| formula | symmetry | system | functional | remark | result | expt. |
|---|---|---|---|---|---|---|
| lithium copper aluminum telluride (LiCuAl2Te4) | I-4 | - | r²SCAN | without LO-TO splitting | maximum zone-center phonon frequency (no LO-TO splitting) 349 cm⁻¹ | - |
| strontium manganese copper phosphide (SrMnCuP2) | I-4m2 | - | r²SCAN | not the ground state; doubtful | E_f -0.8 eV per atom | - |
| Sr-Ag-Al compound Sr2Ag3Al | Cm | same cell size and shape as Sr2Zn3Al | N12 | - | electronic density of states near the Fermi level (within about 0.2 eV) 0.594 states/eV per atom | - |
| Ca-Ni-Zn compound CaNiZn4 | P-6m2 | - | GGA-PBEsol | - | electronic density of states near the Fermi level (within about 0.2 eV) 0.485 states/eV per atom; Voigt–Reuss–Hill shear modulus 41.26 GPa; isotropic Young's modulus in the Voigt–Reuss–Hill (VRH) scheme 106.7 GPa; elastic constant C11 124.1 GPa; elastic constant C12 53.10 GPa; elastic constant C13 64.86 GPa | - |
| Hf-Pd-Ag-Sn compound HfPdAgSn | F-43m | same cell size and shape as HfPdAgAl | GGA-PBEsol | without LO-TO splitting | maximum zone-center phonon frequency (no LO-TO splitting) 167 cm⁻¹ | - |
| beryllium cadmium oxide (BeCdO2) | I-42d | at 3 gigapascals | r²SCAN | - | cell length a 4.659 Å; c lattice constant 7.544 Å; density 6.223 g/cm3; avg. NN distance rNN 1.793 Å; shortest bond length from Be to its first coordination sphere 1.651 Å; d_max from Be to its first coordination shell 1.651 Å | - |
| CuAgSe4O10 | P-1 | - | r²SCAN+D3(BJ) | without LO-TO splitting | maximum zone-center phonon frequency (no LO-TO splitting) 843 cm⁻¹ | - |
| Ta-Pt compound TaPt | Pmma | - | PET-OMat-S (machine-learned potential) | - | min. optical phonon freq. at Γ (imag. as negative) 60.94 cm⁻¹ | - |
| Zn4SSe2Te | Amm2 | - | MS0 | - | theoretical min. direct gap 1.016 eV | - |
| Pt-Cu compound PtCu5 | P2/m | - | HSE | - | electronic density of states near the Fermi level (within about 0.4 eV) 0.222 states/eV per atom | - |
| GaAlAsBi | P3m1 | - | revM06 | - | theoretical min. direct gap 1.137 eV | - |
| Hg5S3Te2 | I-4m2 | on the lattice of Cd5S3Te2 | GGA-PBEsol | without LO-TO splitting | maximum zone-center phonon frequency (no LO-TO splitting) 257 cm⁻¹ | - |
| Ca-Hf-Zr-Bi compound Ca3Hf2ZrBi6 | C2/m | - | PET-OMAD-S (machine-learned potential) | - | incompressibility 53 GPa | - |
| Pt7Ni2 | P-31m | +2.4% biaxial strain in the (11-20) plane, other dimensions held | r²SCAN | - | net magnetic moment μ 0.5 μ_B/atom | - |
| V2CAl | R-3m | - | optB86b-vdW | - | E_f -0.5 eV per atom | V2CAl (P63/mmc): formation enthalpy = -188.3 kJ/mol (298 K, from measured equilibrium temperature) |
| A15 trimolybdenum silicide | Pm-3n | - | r²SCAN | - | cell length a 4.883 Å; density 9.014 g/cm3; avg. NN distance rNN 2.513 Å; mean bond length at the Mo site for 14-fold coordination 2.837 Å | a = 4.89 Å (cubic), density = 8.97 g/cm³ (cubic, theoretical density) |